Bulk modulus, by material and method

β-FeSe (P4/nmm): calculated: r2SCAN+rVV10 28.8 GPa | experiment: 30 GPa (tetragonal, high-pressure X-ray diffraction)
URu2Si2 (I4/mmm): calculated: r2SCAN 168 GPa | experiment: 190 GPa (powder, 6 K)
hexagonal BN: calculated: LDA 147.1 GPa; r2SCAN+D4 142 GPa; rev-vdW-DF2 138.5 GPa; r2SCAN+rVV10 145 GPa; GFN1-xTB (tight binding) 126.5 GPa | experiment: 36.5 GPa (hexagonal); 36.7 GPa (h-BN)
Sr2N (R-3m): calculated: PET-OMAD-S (machine-learned potential) 15.29 GPa; PBEsol 27.49 GPa; r2SCAN 27 GPa; PBE 25.86 GPa; r2SCAN+rVV10 28 GPa | experiment: 33 GPa (synchrotron powder XRD in a diamond-anvil cell at room temperature)
zinc-blende BeS: calculated: HSE06 98 GPa; PBEsol 96.94 GPa; r2SCAN 97 GPa; AFQMC 100.8 GPa; PET-OMAD-S (machine-learned potential) 92.64 GPa | experiment: 105 GPa
Ca5Ga2Sb6 (Pbam): calculated: r2SCAN+rVV10 44 GPa | experiment: 40.9 GPa (speed of sound)
NaTiSi2O6 (C2/c): calculated: r2SCAN 113 GPa | experiment: 115.9 GPa (single crystal, high-pressure single-crystal X-ray diffraction)
SnWO4 (Pnna): calculated: r2SCAN+U 84 GPa; r2SCAN+rVV10 89 GPa; LDA 94 GPa; r2SCAN 82 GPa | experiment: 73.6 GPa (synchrotron powder XRD in a diamond-anvil cell)